Simulation summary

compound, symmetry, case, measured, method, remark, average volume per atom [Å^3/atom]
GeSi2O6, "C222, No. 21", -, -, PBE, -, 14.8
Ag4InGe, "P-6m2, No. 187", -, -, PET-OMat-S (machine-learned potential), -, 19.2
Ga3InAs4, "P3m1, No. 156", -, -, PET-MAD-S 1.6+D3(BJ) (machine-learned potential), -, 23.8
K3ZnH5, "I4/mcm, No. 140", +0.75% biaxial strain in the (100) plane, unstrained K3ZnH5 (I4/mcm): volume = 17.83 Å³/atom (diffraction), PET-OMat-S (machine-learned potential), -, 18.0
InTe, Immm, -, InTe (Fm-3m): volume = 29.22 Å³/atom (diffraction), PBEsol, -, 29.0
Ti2CSi, R-3m, -, -, r2SCAN, -, 13.0
ZrTi3O8, Cmmm, -, -, RPBE, -, 11.5
ZrCr2MoN4, "P3m1, No. 156", P3m1 order with 12% unlike pairs, -, PBEsol, "not the ground state; doubtful: the run may have ended in a false, metastable or unconverged electronic or spin state", 9.3